Comparing methods with experiment: lattice constant a

SbAs (R3m)
- calculated, GGA-PBEsol: 4.057 Å
- calculated, LDA: 4.03 Å
- calculated, PBE0: 4.029 Å
- experiment: 4.066 Å (single crystal, 295 K, single-crystal X-ray diffraction)

Co2B (I4/mcm)
- calculated, PBE0: 4.908 Å
- calculated, r²SCAN: 4.92 Å
- calculated, GGA-PBEsol: 4.902 Å
- experiment: 5.016 Å (CuAl2 type, X-ray powder diffraction)
- experiment: 5.015 Å (tetragonal)
- experiment: 5.01 Å (CuAl2 type (C16))

TaCo2Al (Fm-3m)
- calculated, r²SCAN: 5.921 Å
- calculated, GGA-PBEsol: 5.888 Å
- experiment: 5.93 Å (298 K)
- experiment: 5.927 Å (L2_1 (Heusler))
- experiment: 5.931 Å (powder, X-ray diffraction)

PrCd2 (P6/mmm)
- calculated, GGA-PBEsol: 5.103 Å
- experiment: 5.043 Å (single crystal, single-crystal X-ray diffraction)
- experiment: 5.045 Å (powder X-ray diffraction)